Calculated properties

* Ba$_{2}$ZnV$_{2}$O$_{8}$ (P2$_{1}$/c): MS2 formation energy -2.67 eV/atom
* half-Heusler YNiSb: BLYP volume 22.6 Å³/atom; vs experiment: volume 20.96 Å³/atom (diffraction)
* PrRu₄P₁₂ (Im3̄): B3LYP formation energy -0.68 eV/atom
* TiOCl (Pmmn): PBE+D3 lattice constant a 3.224 Å, lattice constant b 3.983 Å, lattice constant c 7.473 Å; vs experiment: a = 3.361, b = 3.786, c = 8.045 Å (diffraction, on the paper's own axes)
* wurtzite MgTe: LAK volume 34.7 Å³/atom; vs experiment: volume 33.00 Å³/atom (diffraction)
* CeRu4P12 (Im-3): BLYP formation energy -0.57 eV/atom
* Hf$_{2}$InC MAX phase (P6$_{3}$/mmc): hybrid DFT (HSE06) volume 17.6 Å³/atom
* chalcopyrite ZnGeAs$_{2}$: hybrid DFT (HSE06) bulk modulus 69 GPa